DFT results

1. Ge3SeTe2 in P3m1, no. 156, -1.2% (0001) biaxial strain: DFT-r2SCAN strain energy per atom 2.224 meV per atom, average of the two in-plane principal stresses (tension taken as positive) -1.117 GPa
2. Ge5S2SnTe4 in Cm, no. 8, uniaxial strain ∥ [100]: -1%: DFT-r2SCAN strain energy per atom 0.352 meV per atom, longitudinal stress in uniaxial tension (+) or compression (−) -0.411 GPa
3. PbSe2 in I4/mcm, no. 140: DFT-HSE06 computed band gap 0.24 eV
4. LuPb in Cmcm, no. 63: DFT-PBEsol density of states within about 0.2 eV of the Fermi energy 0.544 states/eV per atom, mean Fermi speed 5.090 10⁵ m/s
5. Ga3InP2Sb2 in P3m1, no. 156, +3% (0001) biaxial strain: r²SCAN+SOC volume per atom 27.1 A^3/atom
6. Cd2Mg3S2Te3 in R3m, no. 160, +2% (0001) biaxial strain: DFT-r2SCAN lowest zone-center optical phonon frequency (negative if imaginary) 25.48 cm⁻¹
7. MoNb2Pd in P4/mmm, no. 123: DFT-PBEsol Debye temperature from elastic constants 335.3 K
8. D019 Ir3Mo: r²SCAN+SOC formation enthalpy -0.35 eV/atom
9. AgC2Na in P4/mmm, no. 123: TPSS harmonic mean of the directional hole effective masses 0.980 m_e
10. AlLaPd2 in R-3m, no. 166: PET-OMat-S (machine-learned potential) (remark: without LO-TO splitting) highest-frequency Γ mode without LO–TO splitting 272 cm⁻¹
11. Br3F2HI3Sc3 in Cm, no. 8: B3LYP computed band gap 3.29 eV
12. hexagonal Pt2Si: AM05 volume per atom 14.3 A^3/atom; vs measured: Pt2Si (I4/mmm): volume 15.49 Å³/atom (diffraction)
13. OPb in I4/m, no. 87: rVV10 lowest zone-center optical phonon frequency (negative if imaginary) 26.70 cm⁻¹
14. ordered Cd0.5Mg0.5Se in Pmc21, no. 26: PET-OMAD-S (machine-learned potential) volume per atom 27.2 A^3/atom
15. HNTi in F-43m, no. 216, +4.5% shear, axes [001] and [110]: DFT-r2SCAN strain energy per atom 0.782 meV per atom, shearing stress 1.659 GPa
16. C15 TiCo2 in Fd-3m, +3% biaxial strain in the (110) plane, other dimensions held: rSCAN density of states within about 0.2 eV of the Fermi energy 1.451 states/eV per atom